Calculated properties

| compound | symmetry | system | method | remark | result | measured |
|---|---|---|---|---|---|---|
| Ag6 Au2 Fe1 | C2/m, No. 12 | - | DFT-PBEsol | - | computed VBM–CBM gap 0.0 eV | - |
| Co1 Ir2 Ru2 | R3m, No. 160 | - | DFT-r2SCAN | - | magnetization M 0.4 Bohr magnetons per atom | - |
| Ge1 O4 Sn1 | Cm, No. 8 | - | DD-r2SCANH | - | computed lowest direct bandgap 4.275 eV | - |
| Cs1 Mn1 Sb1 | P4/nmm, No. 129 | - | DFT (LDA) | - | magnetization M 0.0 Bohr magnetons per atom | - |
| Cl5 Nb1 S1 Tl2 | I4mm, No. 107 | - | DD-RSH-CAM | - | computed lowest direct bandgap 3.969 eV | - |
| O6 V1 Y3 | R3, No. 146 | - | DFT-r2SCAN | - | largest atomic spin magnetic moment 1.664 μ_B | - |
| Ti2MnCoSb2 | R3m | - | DFT-r2SCAN | doubtful | electronic DOS in a window of about ±0.2 eV centered on the Fermi energy 0.209 states/eV per atom; electron spin polarization in an energy window around E$_F$ -40.43 %; largest atomic spin magnetic moment 2.774 μ_B | - |
| Al2 Ga2 N3 Sb1 | Cm, No. 8 | - | PET-OMAD-S (machine-learned potential) | - | formation energy from the elements -0.4 eV/atom | - |
| C$_{30}$H$_{36}$Br$_2$N$_2$O$_4$ | P$\bar{1}$, No. 2 | - | HISS | - | computed lowest direct bandgap 2.869 eV; hole effective mass (harmonic mean over directions) 2.528 m_e | - |
| bixbyite-type Fe$_2$O$_3$ | - | - | DFT-r2SCAN | - | atomic volume 11 Å3/atom | Fe2O3 (R-3c): volume = 10.04 Å³/atom (diffraction) |
| layered LiCrO$_2$ | R$\bar{3}$m, No. 166 | - | WC | not the ground state | CBM effective mass 1.15 m_e | - |
| Mg2 O7 Ta2 | C2/m, No. 12 | ε_[100] = -1%, uniaxial | DFT-PBEsol | - | atomic volume 14 Å3/atom | - |
| zinc-blende SnGe | - | - | DFT-PBEsol | - | longitudinal acoustic velocity (polycrystalline average) 4.100 km s⁻¹; aggregate shear-wave velocity V$_S$ 2.353 km s⁻¹; Debye temperature derived from elastic moduli 254.4 K | - |
| Ge1 Sb3 Zr2 | P$\bar{4}$m2, No. 115 | - | DFT-PBEsol | - | c$_{33}$ 207.6 GPa; c$_{44}$ 49.52 GPa; Poisson's ratio (Voigt–Reuss–Hill average) 0.248; longitudinal acoustic velocity (polycrystalline average) 4.839 km s⁻¹; aggregate shear-wave velocity V$_S$ 2.803 km s⁻¹; Debye temperature derived from elastic moduli 330.6 K | - |
| Cu8 W1 | I4/mmm, No. 139 | with the lattice vectors of WNi$_8$ | DFT-r2SCAN | - | K$_0$ 280 GPa | - |
| Fe1 Lu1 Si1 | Pnma, No. 62 | - | OFR2 | - | electronic DOS in a window of about ±0.4 eV centered on the Fermi energy 1.011 states/eV per atom | - |